Simulation summary

compound  space group  system  expt.  method  result
LiO6RbTa2  Pmm2  +1% strain applied along the [100] axis  -  optB88-vdW  volume 12.9 Å³ per atom
Cd2MgS5Zn2  R3m  -  -  GGA-PBE  harmonic mean of the directional hole effective masses 0.499 m_e
SeTeV  R3m  -  -  GGA-PBE  D(E) averaged from about 0.2 eV below to about 0.2 eV above E_F 0.483 states/eV per atom; average band velocity magnitude at E_F 2.248 10⁵ m/s; spin polarization ratio near the Fermi energy -29.11 %; largest on-site spin moment 0.690 μB
diaspore (HAlO2)  Pnma  -  volume = 7.37 Å³/atom (diffraction)  PET-OMAD-S+D3(BJ) (machine-learned potential)  volume 7.2 Å³ per atom
CdHg5Te6  P1  -  -  HSE06@PBE  calculated energy gap 1.04 eV
Ca2LaLiO12Ti4  I4/mmm  -  -  LDA  unit-cell parameter a 5.397 Å; c-axis length 15.27 Å; density ρ 4.549 g/cc; average nearest-neighbor distance ⟨d_NN⟩ 2.057 Å; shortest Li nearest-neighbour distance 2.699 Å; first-shell Li bond distance (max.) 2.750 Å
Ta2WMoSi8  Cmm2  -3% biaxial strain in the (100) plane, other dimensions held  -  MACE-MPA-0 (machine-learned potential)  E_strain 56.97 meV per atom; average in-plane stress (σ_xx + σ_yy)/2 (tensile > 0) -23.71 GPa
B2 LaZn  -  under biaxial strain of -2% in the (111) plane  unstrained LaZn (Pm-3m): volume = 26.37 Å³/atom (diffraction)  GGA-PBE  volume 25.8 Å³ per atom